Compound	Symmetry	Case	Method	Remark	Calculated energy gap [eV]	observed
C2H4N2O2	P21/c	-	GW (G0W0 from HSE06)	-	6.73	-
I2Br	C2	+1% uniaxial strain along [100], other dimensions held	evGW0@r2SCAN	doubtful: the step to a band edge, which was taken from another method's bands, may not hold here	2.80	-
TiV3O8 (titanium vanadium oxide)	Pm	+3.6% shear strain between [100] and [010]	PBEsol	-	0.00	-
In3Y4BN8	P3m1	-	r²SCAN	-	0.38	-
Ag2PbSiO4	I-4	at 12 GPa	PBE0	-	3.15	-
ordered In0.125Ga0.625Al0.25P0.25As0.75	Fmm2	-3% biaxial strain in the (001) plane	HSE06	-	1.66	-
KRb2Ag3BiSb	R3m	-	PBEsol	-	1.15	-
Y2OIBr	C2/m	-	rev-vdW-DF2	doubtful: the gap is so narrow that the bands may be crossed or inverted	0.03	-
C6H4F8N2O6	P-1	-	vdW-DF-C09	-	4.22	-
ZnSc2O (zinc scandium oxide)	R-3m	-	BEEF-vdW	-	0.00	-
CoSi2	Pnnm	-	r²SCAN	-	0.00	-
Nb2Sn3Ge	Fdd2	+2.4% uniaxial strain along [001]	HSE06	-	0.00	-
Zr2InN (zirconium indium nitride)	P63/mmc	-1% uniaxial strain along [0001]	HISS	-	0.00	-
Mg2ZrSnN4	P2/m	-	HSE06	-	2.65	-
intermetallic CaPdCu	Imma	-	HISS	-	0.00	-
CsCl-type CsBr	Pm-3m	-1.6% biaxial strain in the (110) plane	LDA	-	4.44	unstrained CsBr (Pm-3m): band gap 7.3 eV